Simulation summary

Compound & Symmetry & Case & Theory & Calculated band-gap energy [eV] & measured \\
\hline
Cd$_2$Zn$_3$SSe$_4$ & R3m & (11$\bar{2}$0) biaxial strain, ε = -4.5% & HSE & 1.8 & - \\
Al$_5$P$_4$As & I$\bar{4}$m2 & -3.6% [100] uniaxial strain, lateral dimensions fixed & r²SCAN & 1.5 & - \\
W2ZnSe4 & Fd-3m & - & TPSS & 0.0 & - \\
Pt$_5$Sn & P$\bar{6}$2m & - & optB86b-vdW & 0.0 & - \\
NaLiTeO4 & I-4 & +2.4% uniaxial strain along [110], other dimensions held & GW (G0W0 from HSE06) & 6.9 & - \\
ReSeS & P2/m & - & HSE & 0.0 & ReSeS (alloy, P-1): optical gap = 1.39 eV (exciton peak in optical absorption) \\
NbO & Pm-3m & +0.5% uniaxial strain along [111] & r²SCAN & 0.0 & unstrained NbO (Pm-3m): band gap = 0 eV (a metal, no gap) \\
trigonal BaSi2 & P-3m1 & -0.75% biaxial strain in the (0001) plane & HSEsol & 0.0 & unstrained BaSi2 (Pnma): band gap = 1.3 eV \\